r2SCAN meta-GGA run on α-quartz germanium dioxide (P3121), Ga on the Ge site, doped with 16.7% gallium finished: calculated widest gap near the Fermi level = 3.070 eV, calculated gap between filled and empty levels = 0.622 eV [experiment: undoped GeO2 (hexagonal, quartz type, P3121): band gap 6.6 eV]
GGA-PBE run on ordered Ge0.5Si0.5O2 (Cmmm), Sb on the Si site, doped with 12.5% antimony finished: calculated widest gap near the Fermi level = 1.816 eV, calculated gap between filled and empty levels = 0.000 eV
PBE+D3(BJ) run on InGaN2 (R3m) finished: calculated widest gap near the Fermi level = 0.283 eV, calculated gap between filled and empty levels = 0.283 eV [experiment: In0.5Ga0.5N (alloy, wurtzite, P63mc): band gap 1.75 eV (film, 295 K, optical absorption)]
HSE06@PBE run on GeSi2N4 (P21/m), C on the N site (site 3 of 4), 1/16 substitution finished: calculated widest gap near the Fermi level = 2.613 eV, calculated gap between filled and empty levels = 2.071 eV, net spin moment of the cell = 1 μB, largest spin moment on one atom = 0.232 μB